We ran rev-vdW-DF2 on Pb<sub>2</sub>GeI<sub>6</sub> (space group R-3m) and found that its cell volume per atom is 41 Å³/atom.
When UGe<sub>3</sub> (space group Pm-3m) is calculated with hybrid DFT (HSE06), the cell volume per atom is 18 Å³/atom. In experiments on it, the volume is 18.60 Å³/atom (diffraction).